Benchmark for Nd2S2Te (P-3m1)

Lattice constant c: calculated: PBE 7.725 Å | measured: 7.695 Å (diffraction)
Lattice constant a: calculated: PBE 4.628 Å | measured: 4.611 Å (diffraction)
Volume: calculated: HSE06+D3 27.61 Å³/atom; PBE 28.66 Å³/atom; SevenNet-0 (machine-learned potential) 29.12 Å³/atom; r2SCAN+rVV10 28.74 Å³/atom; r2SCAN 29.15 Å³/atom | measured: 28.33 Å³/atom (diffraction)